Simulation summary

We ran rev-vdW-DF2 on B2PSb (R3m, rhombohedral) (+2% biaxial strain in the (0001) plane) (remark: without LO-TO splitting) and found that its top zone-centre optical mode is 733 cm-1.
We ran PBEsol on NbW2 (P-3m1, trigonal) (on the lattice of W2Mo) and found that its nearest-neighbor distance averaged over all atoms is 2.722 angstrom and its ⟨dNN⟩ (Nb site, 8-fold coordination) is 2.726 angstrom.
When LiBC (lithium borocarbide) (P6_3/mmc, hexagonal) (+1% uniaxial strain along [1-100]) is calculated with PBEsol, the bulk modulus K is 151 GPa.
When B2 ZnAu is calculated with PBEsol, the Poisson's ratio (Hill) is 0.418.
When Cu3Au-type Cu3Pt (-1.2% uniaxial strain along [001]) is calculated with r2SCAN (remark: without LO-TO splitting), the top zone-centre optical mode is 236 cm-1.
We ran PBEsol on hexagonal close-packed yttrium and found that its ρλ figure of merit for basal-plane transport is 13.98 10⁻¹⁶ Ω m² and its c-axis resistivity–mean free path product is 6.297 10⁻¹⁶ Ω m².
We ran PBEsol on InNaSe2 (R-3m, rhombohedral) (-3.6% biaxial strain in the (0001) plane, other dimensions held) and found that its energy relative to the unstrained structure is 26.89 meV per atom and its mean in-plane stress (negative in compression) is -5.098 GPa.
We ran LDA on Ti3Al (trititanium aluminide) (P6_3/mmc, hexagonal) and found that its average volume per atom is 15.6 Å^3/atom. Measurements on Ti3Al (P63/mmc) find a volume of 16.72 Å³/atom (300 K, diffraction).
We ran PBEsol on CsAu (cesium auride) (Pm-3m, cubic) (+2.4% biaxial strain in the (110) plane, other dimensions held) and found that its nearest-neighbor distance averaged over all atoms is 3.623 angstrom, its shortest bond length from Au to its first coordination sphere is 3.623 angstrom and its distance from Au to its farthest first-shell neighbor is 3.680 angstrom.
When Pb2BaAs2 (P-3m1, trigonal) is calculated with PET-MAD-S 1.6 (machine-learned potential), the lowest zone-centre optic mode frequency (negative when imaginary) is 53.04 cm-1.
We ran r2SCAN on white tin (tin) and found that its average volume per atom is 27.6 Å^3/atom. Measurements on it find a volume of 27.06 Å³/atom (298 K, diffraction).
When layered RhLiO2 is calculated with PBEsol, the crystallographic density Dx is 6.325 g/cm3, the nearest-neighbor distance averaged over all atoms is 2.079 angstrom, the a is 3.047 angstrom, the lattice constant c is 13.89 angstrom and the ⟨dNN⟩ (Li site, 6-fold coordination) is 2.166 angstrom. In the lab, it shows a = 3.018, c = 14.2 Å (powder).
We ran LDA on TiHfSi2 (P4/mmm, tetragonal) and found that its average volume per atom is 17.0 Å^3/atom.
We ran LDA on LaAgPb2 (P4/nmm) and found that its E_f is -0.42 eV/atom.
When LiI (P63mc) is calculated with LDA (remark: without LO-TO splitting), the top zone-centre optical mode is 328 cm-1. Experiment gives LiI (Fm-3m) a highest zone-centre phonon of 144 cm⁻¹ (film, far-infrared transmission).
We ran r2SCAN on Ga2InP2As (P3m1, trigonal) and found that its electron band mass is 0.09 m₀.
When CsCl-type RuSc is calculated with r2SCAN, the electronic density of states near the Fermi level (within about 0.2 eV) is 0.786 states/eV per atom, the average Fermi velocity is 5.948 10⁵ m/s, the Drude plasma energy ħω_p averaged over directions is 7.597 eV and the direction-averaged ρλ is 6.524 10⁻¹⁶ Ω m².
When Heusler AlRu2Ti (Fm-3m, cubic) is calculated with PET-OMAD-S (machine-learned potential), the bulk modulus K is 203 GPa.
We ran LAK on Pb3NBi (Pm-3m, cubic) (remark: doubtful) and found that its electronic density of states near the Fermi level (within about 0.2 eV) is 0.492 states/eV per atom.
When rock-salt strontium sulfide (Fm-3m, cubic) (+1% uniaxial strain along [001], other dimensions held) is calculated with HSE06@PBE, the calculated smallest valence-to-conduction band gap at the same k-point is 3.997 eV. When unstrained SrS (NaCl structure, Fm-3m) is measured, the smallest direct gap is 4.83 eV (2 K, at X).
We ran PBEsol on rhombohedral barium titanate (at 2.5 GPa) and found that its change in cell volume is -1.828 %.
We ran revPBE on AlBNAs (R3m, rhombohedral) and found that its electron band mass is 0.36 m₀.
When α-calcium (-3% biaxial strain in the (001) plane) is calculated with PBEsol (remark: doubtful), the electron-phonon mass enhancement parameter λ is 0.156.
We ran PBEsol on CdMgTe2 (P3m1, trigonal) and found that its average volume per atom is 33.8 Å^3/atom.